First-principles data

According to r2SCAN, cubic SeY in Fm-3m, No. 225 (lattice parameters set to YS values) has a bulk elastic modulus of 141 GPa. In the lab, SeY (Fm-3m) shows a bulk modulus of 82 GPa (powder, high-pressure energy-dispersive XRD). At the r2SCAN level, rhombohedral Al5AsGa2P6 in R3m, No. 160 (at 4 GPa) shows a hole effective mass m_h* harmonically averaged over directions of 0.406 m_0. At the MACE-MPA-0 (machine-learned potential) level, trigonal AgIrRu4 in P3m1, No. 156 shows a volume of 14.5 A^3/atom. At the r2SCAN+rVV10 level, Mn3Ga2Si in Cmmm shows a D(E) averaged from about 0.2 eV below to about 0.2 eV above E_F of 0.408 states/eV per atom, a degree of spin polarisation around E_F of -21.75 % and a highest spin moment of any atom of 2.761 μ_B. At the MACE-MPA-0 (machine-learned potential) level, In4Bi in P-3m1 (+3.6% shear strain between [0001] and [11-20]) shows an E_strained − E_unstrained of 0.370 meV per atom and a shear stress of 0.106 GPa. At the HSE06 level, Be3Zn3S4Te2 in P3m1 shows a theoretical min. direct gap of 2.357 eV. According to SG4, hemusite (Cu6MoS8Sn) has an electron band mass of 0.18 m_0. At the HSE06 level, tetragonal PdY2Zn in P4/mmm, No. 123 shows a volume of 22.2 A^3/atom. At the r2SCAN level, tetragonal GaPt2Zr in P42/mmc, No. 131 shows a D(E) averaged from about 0.4 eV below to about 0.4 eV above E_F of 0.513 states/eV per atom. According to rev-vdW-DF2, rhombohedral Ge3Sc2Se3Te3 in R3m, No. 160 has a ΔE_f of -0.79 eV atom⁻¹. At the AM05 level, tetragonal LiPd8 in I4/mmm, No. 139 shows a D(E) averaged from about 0.2 eV below to about 0.2 eV above E_F of 1.349 states/eV per atom. According to LDA, rutile F2Mg (+3% (110) biaxial strain) has a volume of 11.2 A^3/atom. In experiments on unstrained F2Mg (P42/mnm), the volume is 10.88 Å³/atom (diffraction).